How well do first-principles methods describe Rb3TiF7 (P4/mbm)?

Lattice constant c: calculated: DFT-PBE 6.041 Å | expt.: 5.979 Å (diffraction)
Volume: calculated: PET-OMAD-S (machine-learned potential) 17.64 Å³/atom; SevenNet-l3i5 (machine-learned potential) 18.88 Å³/atom; DFT-PBEsol 17.37 Å³/atom; PET-MAD-S 1.6 (machine-learned potential) 17.54 Å³/atom; DFT-PBE 18.91 Å³/atom; DFT-r2SCAN 17.63 Å³/atom | expt.: 18.28 Å³/atom (diffraction)
Lattice constant a: calculated: DFT-PBE 8.3 Å | expt.: 8.202 Å (K3SiF7 type)